Calculated properties

MgHg5S2Te4 (P3m1), +1.2% biaxial strain in the (0001) plane; PBEsol; volume per atom: 32 Å^3/atom
GeC (No. 194); GFN1-xTB (tight binding) (remark: doubtful: it relaxed to a cell whose proportions differ from the given one's by over 8%); volume per atom: 19 Å^3/atom
TiScNa$_{2}$S$_{4}$ (No. 10); r2SCAN; volume per atom: 19 Å^3/atom
C$_{2}$H$_{8}$MgN$_{2}$O$_{4}$Se$_{2}$ (No. 14), at p = 8 GPa; rVV10; volume per atom: 10 Å^3/atom
AlRuNbMg (No. 216); N12; volume per atom: 15 Å^3/atom
YCo3 (R-3m); SevenNet-l3i5 (machine-learned potential); volume per atom: 15 Å^3/atom; vs experiment: volume 14.79 Å³/atom (diffraction)
MgAu$_{3}$ (No. 139); SevenNet-0 (machine-learned potential); volume per atom: 18 Å^3/atom; vs experiment: MgAu3 (Cmcm): volume 16.92 Å³/atom (diffraction)
AlPd$_{2}$Ti (No. 194); PBEsol; volume per atom: 16 Å^3/atom
ScMg$_{2}$As$_{2}$ (No. 164), -3% equibiaxial strain in (10-10); r²SCAN+D3(BJ); volume per atom: 20 Å^3/atom
Cl (No. 64), +1.5% strain applied along the [100] axis; r²SCAN+D3(BJ); volume per atom: 26 Å^3/atom; vs experiment: unstrained Cl (Cmce): volume 28.35 Å³/atom (100 K, diffraction)
AuPt$_{2}$Sr$_{6}$ (No. 162), -2.4% equibiaxial strain in (0001); r2SCAN; volume per atom: 38 Å^3/atom
MnRb$_{2}$Br$_{4}$ (No. 139); MACE-MPA-0 (machine-learned potential) (remark: not the ground state); volume per atom: 36 Å^3/atom
ordered SrPt$_{2}$Ga$_{1.5}$Al$_{0.5}$ (No. 115); PBEsol; volume per atom: 19 Å^3/atom
Sr2CoO3Cl (P4/nmm), spins ferromagnetic; HISS (remark: doubtful); volume per atom: 15 Å^3/atom; vs experiment: Sr2CoO3Cl (P4/nmm): volume 15.22 Å³/atom (diffraction)
Zr$_{3}$O (No. 167), +2.25% strain applied along the [11-20] axis; r2SCAN; volume per atom: 18 Å^3/atom; vs experiment: unstrained Zr3O (R-3c): volume 17.83 Å³/atom (diffraction)
ZnIr$_{4}$Ca$_{2}$Ge$_{3}$ (No. 115); HSE06; volume per atom: 18 Å^3/atom
AlAsSiS (No. 156), +0.5% equibiaxial strain in (0001); PET-OMAD-S+D3(BJ) (machine-learned potential) (remark: doubtful: it relaxed to a cell whose proportions differ from the given one's by over 8%); volume per atom: 21 Å^3/atom
Pt$_{9}$MnSc$_{2}$ (No. 123); r2SCAN; volume per atom: 15 Å^3/atom
B1 HfC; LDA; volume per atom: 12 Å^3/atom
Ti2PbN (R-3m); HSE06; volume per atom: 15 Å^3/atom
Mo$_{3}$Ti (No. 225); HSE06; volume per atom: 15 Å^3/atom
Al$_{2}$GaIn$_{3}$N$_{6}$ (No. 1); PBEsol; volume per atom: 13 Å^3/atom
Pt4Ni3 (R3), no spin; HSE06; volume per atom: 13 Å^3/atom
ordered NbW$_{0.8}$Mo$_{0.2}$ (No. 123); SevenNet-l3i5 (machine-learned potential); volume per atom: 17 Å^3/atom
CO$_{2}$ (No. 64), at p = 0.5 GPa; LDA; volume per atom: 12 Å^3/atom; vs experiment: CO2 (Pa-3) at ambient pressure: volume 14.82 Å³/atom (150 K, diffraction)
AlGa$_{2}$PAs$_{2}$ (No. 44); SevenNet-0 (machine-learned potential); volume per atom: 23 Å^3/atom
ordered In$_{0.625}$Al$_{0.125}$Ga$_{0.25}$P$_{0.125}$As$_{0.875}$ (No. 6); HSE06; volume per atom: 26 Å^3/atom
SnNiAuAg (No. 156); HSE06; volume per atom: 18 Å^3/atom
PbZnP$_{2}$ (No. 39); r2SCAN; volume per atom: 24 Å^3/atom
Bi$_{3}$NiCo$_{2}$La$_{9}$ (No. 164), -2.4% strain applied along the [1-100] axis; r2SCAN; volume per atom: 30 Å^3/atom
GaZnCr$_{2}$ (No. 139); PET-OMat-S (machine-learned potential); volume per atom: 13 Å^3/atom
C$_{10}$H$_{8}$Cl$_{2}$AgI$_{2}$N$_{2}$ (No. 2); r²SCAN+D3(BJ); volume per atom: 14 Å^3/atom